Simulation summary

Formula & Space group & Case & Theory & Result & experimental value \\
\hline
TaNb2VC2 & Cm & +1.2% uniaxial strain along [100] & r2SCAN & electronic density of states near the Fermi level (within about 0.2 eV) 0.310 states/eV per atom; strain-induced change in total energy 0.893 meV atom⁻¹; uniaxial stress σ (positive in tension) 2.126 GPa & - \\
MnP-type IrSi & Pnma & at 5 GPa & r2SCAN & volume 13.9 Å3/atom & IrSi (Pnma) at ambient pressure: volume = 13.99 Å³/atom (diffraction) \\
AlCu & P4/mmm & +1% biaxial strain in the (110) plane & PBE & electronic density of states near the Fermi level (within about 0.2 eV) 0.330 states/eV per atom; average v$_{F}$ 9.798 10⁵ m/s; strain-induced change in total energy 1.966 meV atom⁻¹; average in-plane stress (tensile positive) 2.219 GPa & - \\
V7FeAg4O16 & Pm & - & r2SCAN & magnetic moment per atom 0.54 Bohr magnetons per atom & - \\
RuCo & Pm, monoclinic & - & SevenNet-l3i5 (machine-learned potential) & volume 12.4 Å3/atom & - \\
Zr$_{2}$VPd$_{3}$Si$_{3}$ & Amm2, orthorhombic & - & revTPSS & magnetic moment per atom 0.11 Bohr magnetons per atom & - \\
In3GaSb2P2 & Cmm2 & at 1 GPa & PBEsol & length of lattice vector a 8.506 Å; lattice parameter b 8.595 Å; unit-cell parameter c 6.078 Å; crystallographic density D$_{x}$ 5.379 g/cc; mean distance to the closest neighbouring atom 2.527 Å; smallest first-neighbour distance of gallium 2.417 Å & - \\
Sc$_{2}$InGaS$_{6}$ & P$\bar{6}$m2, hexagonal & - & PBEsol & ΔE$_{f}$ -1.11 eV/atom & - \\